Compound & Symmetry & Case & Method & Remark & Theoretical band gap [eV] & measured \\
\hline
HfRhPtGa & I$\bar{4}$m2 & - & vdW-DF3-opt1 & - & 0.0 & - \\
ZnInAlSe$_3$Te & P1 & - & HSE & - & 2.1 & - \\
NiO & P4$_2$/mmc & - & HSE & - & 2.3 & NiO (phase not stated): band gap 3.7 eV (from high-temperature measurements, conductivity and photoconductivity) \\
LuO$_2$ & P$\bar{1}$ & using the LaO$_2$ cell parameters & HSE & - & 0.0 & - \\
Co$_2$ZrGe$_2$ & I4/mmm & -0.8% isotropic strain within the (110) plane & HSE03 & - & 0.0 & - \\
Pd$_2$CuSn & I4/mmm & -1.5% isotropic strain within the (010) plane & HSE & - & 0.0 & - \\
GeSi$_5$C$_6$ & Pmm2 & - & r²SCAN & - & 1.6 & - \\
K$_3$NaCl$_4$ & Cmmm & - & evGW0@r²SCAN & - & 8.5 & - \\
rhombohedral WS$_2$ & - & strained +4.5% in shear between [1$\bar{1}$00] and [11$\bar{2}$0] & r²SCAN+D3(BJ) & - & 1.1 & unstrained WS2 (3R, R3m): optical gap 2.07 eV \\
Li$_2$CaI$_4$ & C2/m & - & MS2 & - & 4.5 & - \\
Mn$_3$SnGe$_2$ & P6/mmm & - & r²SCAN & - & 0.0 & - \\
LiInO$_2$ & R3m & - & HSE & - & 3.7 & LiInO2 (tetragonal, I41/amd): band gap 4.0 eV (powder, UV-vis diffuse reflectance) \\
Sn2PtS3Se3 & P3m1 & - & HSE06+D3(BJ) & - & 0.8 & - \\
Co$_4$CdInGe$_4$ & C2/m & - & HSE & - & 0.0 & - \\
TaVMo$_2$ & Cmmm & - & r²SCAN & - & 0.0 & - \\
CaTi2O5 & C2 & - & HSE & - & 3.7 & - \\
Al$_2$SeS & R3m & - & SCAN+rVV10 & doubtful: it relaxed to a cell whose proportions differ from the given one's by over 8% & 0.4 & - \\
Sn$_2$GeSi & P$\bar{4}$m2 & ε$_{biax}$ = -1.5% in the (001) plane, all other strains zero & revM06 & - & 1.9 & - \\
PbHg$_4$Se$_2$Te$_3$ & I$\bar{4}$m2 & - & HSE & - & 0.5 & - \\
Sr$_5$Sb$_2$OTe & P4/mmm & using the Ba$_5$Sb$_2$OTe cell parameters & GGA-PBEsol & - & 1.0 & - \\
CaGa$_2$TiO$_6$ & R3 & - & GW (G₀W₀@HSE06) & - & 5.8 & - \\
ScTlSnBr$_6$ & P312 & +0.75% axial strain in the [1$\bar{1}$00] direction & HSE & - & 3.5 & - \\
Ta2W3Ge & R-3m & - & HSE & - & 0.0 & - \\
hexagonal delafossite ScCuO$_2$ & - & - & LDA+U & - & 2.7 & ScCuO2 (phase not stated): optical gap 3.3 eV \\
HfIn$_3$N$_4$ & Pm$\bar{3}$m & ε$_{biax}$ = +1.6% in the (110) plane, all other strains zero & HSE & - & 0.0 & - \\
TiRhPtIn & I$\bar{4}$m2 & - & HSE & - & 0.0 & - \\
GeTe$_3$ & P4/mmm & - & SCAN & - & 0.0 & - \\
Pb3S2Se & P4/mmm & - & revTPSS & - & 0.3 & - \\
Cd5PbSSe5 & R3 & - & r²SCAN0 & - & 2.0 & - \\
MgZn$_4$Se$_4$Te & Cm & - & HSE & - & 2.2 & - \\
VTi2S3Se3 & P3m1 & - & rVV10+SOC & - & 0.0 & - \\
YAgGa & P$\bar{6}$m2 & - & HSEsol+SOC & - & 0.0 & - \\